crystal	space group	case	method	remark	result	expt.
hexagonal NiO$_3$Sr	-	under biaxial strain of +1.6% in the (11$\bar{2}$0) plane	r2SCAN+SOC	doubtful	harmonic average of the effective mass of holes over crystal directions 3.868 m_e	-
BeS$_5$Zn$_4$	R3m, #160	-	PET-OMat-S (machine-learned potential)	without LO-TO splitting	highest-frequency Γ mode without LO–TO splitting 583 cm⁻¹	-
CoPt$_2$Si$_4$Ti$_2$	P$\bar{3}$m1, #164	-	HSE06	-	ΔE$_f$ -0.66 eV/atom	-
C5H5N3O	P-1	at 6 GPa	LDA	-	computed E$_g$ 1.55 eV	-
normal spinel Mg$_2$O$_4$Ti	-	-	PBE0	-	computed E$_g$ 7.07 eV	-
GaLaY$_3$Zn$_3$	R$\bar{3}$m, #166	R$\bar{3}$m atomic arrangement with 25% mixed pairs	PBEsol	-	average volume per atom 22.7 Å³/atom	-
Hg$_4$PbSe$_2$Te$_3$	R3m, #160	-	GAM	-	ΔE$_f$ -0.10 eV/atom	-
IrPdPt$_2$Si$_4$	Pm, #6	-2.4% axial strain along [001] at fixed cross-section	PBEsol	-	mean nearest-neighbor separation 2.398 Å; min. Ir–1NN distance 2.384 Å; longest Ir–neighbour distance in the first coordination sphere 2.865 Å	-
Al$_4$CuIr$_5$	P4/mmm, #123	-	MACE-MPA-0 (machine-learned potential)	-	bulk modulus B 256 GPa	-
Al$_2$Fe$_9$Si	P$\bar{3}$m1, #164	-	PBEsol	-	density of states N(E) averaged over approximately E$_F$ ± 0.4 eV 0.744 states/eV per atom; spin polarization near the Fermi level -29.59 %; isotropic shear modulus μ (Hill approximation) 64.62 GPa; Hill-averaged Young's modulus 174.1 GPa; elastic stiffness coefficient c$_{11}$ 336.7 GPa; elastic stiffness coefficient c$_{12}$ 135.3 GPa	-
CsHP	C2/m, #12	-	HSE06	-	electron effective mass 0.86 m_e	-
GeInP	P6$_3$mc, #186	under biaxial strain of -4.5% in the (11$\bar{2}$0) plane	PBEsol	-	average volume per atom 20.3 Å³/atom	-
F$_6$MoZn	I4/mmm, #139	-	TASK	-	density of states N(E) averaged over approximately E$_F$ ± 0.4 eV 0.517 states/eV per atom; spin polarization near the Fermi level 100 %; largest local spin magnetic moment μ$_{spin}$ 1.872 μ_B	-
In4Ta2O11	P-1	on the lattice of Bi4Ta2O11	PBEsol	-	electron effective mass 0.34 m_e	-
PbPtTi	F$\bar{4}$3m, #216	-	r²SCAN	-	ΔE$_f$ -0.63 eV/atom	-
TaNbAl6	Cmmm	-	r²SCAN	-	density of states N(E) averaged over approximately E$_F$ ± 0.4 eV 0.150 states/eV per atom; relative energy vs. P4/mmm ordering -0.215 meV per atom	-
C$_{13}$H$_6$S$_{12}$	P$\bar{1}$, #2	-	HSE06+D3	-	average volume per atom 15.9 Å³/atom	volume = 15.35 Å³/atom (150 K, diffraction)
CoGaNiTa	F$\bar{4}$3m, #216	-	PBEsol	-	a-axis length 5.886 Å; density ρ 12.00 g cm⁻³; mean nearest-neighbor separation 2.549 Å	-
Lu$_3$Ni$_2$Pd	P4/mmm, #123	-	MS0	-	computed E$_g$ 0.00 eV	-
F$_6$InTl	R$\bar{3}$, #148	-	N12-SX	-	computed E$_g$ 4.44 eV	-
BaSiZn	P6$_3$/mmc, #194	-	MACE-MPA-0 (machine-learned potential)	-	elastic stiffness coefficient c$_{44}$ 25.95 GPa; Hill-averaged Poisson ratio 0.235; v$_L$ (polycrystal) 4.165 km/s; aggregate shear-wave velocity V$_S$ 2.451 km/s; Debye temperature derived from elastic moduli 268.2 K	-
AlGa$_5$P$_2$Sb$_4$	C2, #5	under biaxial strain of -2.4% in the (001) plane	r²SCAN	-	average volume per atom 25.0 Å³/atom	-
PdAu2F5	C2/m	+2% uniaxial strain along [100], other dimensions held	PBEsol+DMFT	-	largest paramagnetic-state d-shell local moment at long times 1.722 μ_B; maximum equal-time d-shell moment 1.801 μ_B	-
IrRhSi$_2$	P2$_1$/m, #11	under biaxial strain of -1% in the (010) plane	optB88-vdW	doubtful: the average over energy may be far from the value at the Fermi level itself, and can even change the other way	density of states N(E) averaged over approximately E$_F$ ± 0.2 eV 0.377 states/eV per atom	-
Nb$_2$Ni	Fmmm, #69	-	HISS	-	computed E$_g$ 0.00 eV	-
Li2CdSiSe4	Pmn21	-	HSE06	-	computed E$_g$ 3.01 eV	-
Al$_4$LuNb$_2$	I4/mmm, #139	under biaxial strain of +1% in the (001) plane	vdW-DF2	-	density of states N(E) averaged over approximately E$_F$ ± 0.2 eV 0.517 states/eV per atom; E$_{strained}$ − E$_{unstrained}$ 2.762 meV per atom; half-trace of the in-plane stress tensor (compression negative) 2.219 GPa	-
Ag$_2$CdGeS$_3$Te	Cm, #8	-	vdW-DF-cx	-	computed E$_g$ 0.22 eV	-
Li4UO5	I4/m	-	HSE06	-	computed E$_g$ 4.14 eV	-
PbCa3O4	Pm-3m	-	HSE06	-	ΔE$_f$ -2.44 eV/atom	-
Pt$_4$Te$_{10}$Ti	C2/m, #12	at 3 GPa	rev-vdW-DF2	-	density of states N(E) averaged over approximately E$_F$ ± 0.4 eV 0.474 states/eV per atom	-
Co$_2$CuVZr$_2$	P1, #1	-	r2SCAN+rVV10	-	average volume per atom 14.4 Å³/atom	-